First-principles data

La4HfTi3O14 (R-3m) (-2.4% biaxial strain in the (0001) plane) was studied in GGA-PBE, where its average volume per atom equals 13.0 Å3/atom. NbCrCN (#156) was studied in rSCAN, where its average volume per atom equals 9.8 Å3/atom. Within PET-OMAD-S (machine-learned potential), TiCoCu2 (#99) (at p = 3 GPa) is found to have an average volume per atom of 11.9 Å3/atom. Ge3SiO8 (#65) ((001) in-plane biaxial strain of +0.5%) was studied in rigid-ion Morse (force field), where its average volume per atom equals 9.2 Å3/atom. Hf2ZrSnO8 (#1) (+2.4% strain applied along the [001] axis) was studied in PET-OMat-S (machine-learned potential), where its average volume per atom equals 12.1 Å3/atom. Within DFT-LDA, TaNi3 (#59) is found to have an average volume per atom of 11.5 Å3/atom. Measurements on TaNi3 (Pmmn) find a volume of 12.34 Å³/atom (diffraction). Within PBE+D3(BJ), CdI2-type PtSe2 (+2.4% strain applied along the [1-100] axis) is found to have an average volume per atom of 19.9 Å3/atom. When unstrained PtSe2 (P-3m1) is measured, the volume is 20.18 Å³/atom (diffraction). Within GGA-PBEsol, Sn3Ge4SeTe6 (#8) ((001) in-plane biaxial strain of -3%) is found to have an average volume per atom of 27.0 Å3/atom.